Zn4VPN6 (Cm) by MACE-MPA-0 (machine-learned potential) => mean atomic volume 11.4 A^3/atom
TiWN2 (Pmm2) by PET-OMAD-S (machine-learned potential) => mean atomic volume 9.7 A^3/atom
LiZnPtSn (F-43m) by DFT (r2SCAN) => mean atomic volume 15.9 A^3/atom
MnFe (P-6m2) by PET-OMAD-S (machine-learned potential) => mean atomic volume 10.0 A^3/atom
Cu2HgSnSe2Te2 (Fmm2) by PET-OMat-S (machine-learned potential) => mean atomic volume 28.3 A^3/atom
GaAl2P3 (P3m1), +3% uniaxial strain along [0001] by DFT (LDA) => mean atomic volume 20.4 A^3/atom
YCuIn (P-62m) by hybrid DFT (HSE06) => mean atomic volume 21.2 A^3/atom
PS (C2/c), P = 4 GPa by rVV10 => mean atomic volume 20.0 A^3/atom [measured: PS (C2/c) at ambient pressure: volume = 23.57 Å³/atom (diffraction)]